Simulation summary

formula; symmetry; case; expt.; method; remark; result
Ca₄SiIBr₃; P-43m; -; -; PET-OMat-S (machine-learned potential); -; V/N 38.4 Å^3/atom
MnPS₃ (manganese thiophosphate); C2/m; biaxial ε_∥ = -3%, (001) plane; unstrained MnPS3 (C2/m): ordered moment 4.43 μB (for Mn, by neutron diffraction); rev-vdW-DF2; -; "largest local magnetic moment (spin contribution) 4.099 μB; strain energy 16.17 meV atom⁻¹; average in-plane stress (σ_xx + σ_yy)/2 (tensile > 0) -4.404 GPa"
RbSrInP₂; P-4m2; at the lattice parameters of RbCaInP₂; -; DFT (PBE); -; computed minimum direct band gap 0.800 eV
NbMoAs₂; Pmm2; biaxial ε_∥ = +1%, (010) plane; -; DFT (PBE); -; "density of states within about 0.2 eV of the Fermi energy 0.436 states/eV per atom; mean carrier speed at the Fermi energy 3.779 10⁵ m/s"
IrNi7Si8; Cm; -; -; PW91; -; V/N 12.7 Å^3/atom
Cd₅HgS₅Se; P31m; -; -; r2SCAN meta-GGA; -; "unit-cell edge length a 7.269 Å; c lattice constant 6.832 Å; density ρ 5.322 g/cm3; mean NN distance 2.555 Å"
PbSrFeBiO₆; F-43m; -; -; DFT (PBEsol); not the ground state; largest local magnetic moment (spin contribution) 2.410 μB
Cu₂Ta₂O₇; C2; -; -; rSCAN; -; net magnetic moment μ 0.00 μB/atom
Sr₂Zr₂Sb₃Cl₃; Amm2; -; -; DFT (PBE); -; V/N 31.6 Å^3/atom
Te₃SeO₁₂; P4/m; at a pressure of 10 GPa; -; PBE+D3; -; computed bandgap energy 0.00 eV
Ge₂SnTiO₆; Amm2; -; -; DFT (PBE); -; computed bandgap energy 1.38 eV
ilmenite CoMnO₃; -; -; -; PBE+U; -; largest local magnetic moment (spin contribution) 2.960 μB
Ba₂BiTaO₆; P4/mmm; -; -; DFT (PBE); -; "unit-cell edge length a 4.321 Å; c lattice constant 8.714 Å; density ρ 7.763 g/cm3; mean NN distance 2.273 Å"
ZnSnS₂; Pm; -; -; DFT (PBEsol); -; "directionally averaged hole effective mass (harmonic mean) 0.477 m₀; VRH shear modulus G 10.33 GPa; Young's modulus E in the Hill approximation 28.78 GPa"
zincite (zinc(II) oxide); -; -; -; PBE+SOC; -; lowest zone-centre optic mode frequency (negative when imaginary) 114.4 cm-1
CoO (cobalt monoxide); P4₂/mmc; -; -; DFT (PBEsol); -; net magnetic moment μ 0.23 μB/atom
WReSe2Te2; P3m1; -; -; rev-vdW-DF2; -; ΔE_f -0.08 eV/atom
InGaO₃; Cm; -; -; SevenNet-l3i5+D3(BJ) (machine-learned potential); -; ΔE_f -1.69 eV/atom
Y₂AlInN₄; I-4m2; -; -; AM05; doubtful: it includes the strain energy of another functional's geometry; ΔE_f -0.94 eV/atom
BaTiO₃ (barium titanium oxide); Pm; (001) in-plane biaxial strain of +1.5%, no out-of-plane cell relaxation; -; rigid-ion Morse (force field); doubtful; "strain energy 6.127 meV atom⁻¹; average in-plane stress (σ_xx + σ_yy)/2 (tensile > 0) 4.895 GPa"
GaSbTe₃; Immm; -; -; r2SCAN meta-GGA; -; computed bandgap energy 0.00 eV
MgZnBr4; P2/m; -; -; PBE+D3(BJ); -; "lowest zone-centre optic mode frequency (negative when imaginary) 69.16 cm-1; average electronic part of the relative permittivity 3.893; orientationally averaged refractive index in the long-wavelength limit 1.973"
NbCrN₂; P4/mmm; -; -; MACE-MPA-0 (machine-learned potential); -; bulk modulus K 227 GPa
In2GaAlSb4; P-4m2; +3% uniaxial strain along [001], other dimensions held; -; r2SCAN meta-GGA; -; computed minimum direct band gap 0.196 eV
4H-Ag; P63/mmc; +4.5% shear strain between [0001] and [11-20]; -; DFT (PBE); doubtful: the differences between the cells may be largely numerical noise or rounding; density of states within about 0.2 eV of the Fermi energy 0.280 states/eV per atom
CaPdF4; I4/mcm; -; -; DFT (PBEsol); doubtful; directionally averaged hole effective mass (harmonic mean) 4.242 m₀
Rb₂SrCaBr₆; P2₁/c; -; -; DFT (PBE); -; average nearest-neighbor distance at the 6-coordinate Ca site 2.943 Å
ZnSnN2; P-4m2; -; -; PBE+D3; doubtful: the gap is so narrow that the bands may be crossed or inverted; computed minimum direct band gap 0.030 eV
SrCaZr₂O₆; P4/mmm; -; -; MACE-MPA-0+D3(BJ) (machine-learned potential); -; ΔE_f -3.36 eV/atom
In₅BN₆; P3m1; -; -; HSE06 hybrid DFT; -; computed minimum direct band gap 0.776 eV
Ga₇P₆As; R3m; -; -; DFT (PBE); -; "unit-cell edge length a 3.916 Å; c lattice constant 67.14 Å; density ρ 4.183 g/cm3; mean NN distance 2.388 Å; shortest P nearest-neighbour distance 2.379 Å; maximum distance from P to its first-shell neighbors 2.393 Å"
willemite-II trisilicon tetranitride; -; biaxial ε_∥ = +2%, (001) plane; -; PET-OMAD-S+D3(BJ) (machine-learned potential); -; "strain energy 8.337 meV atom⁻¹; average in-plane stress (σ_xx + σ_yy)/2 (tensile > 0) 6.908 GPa"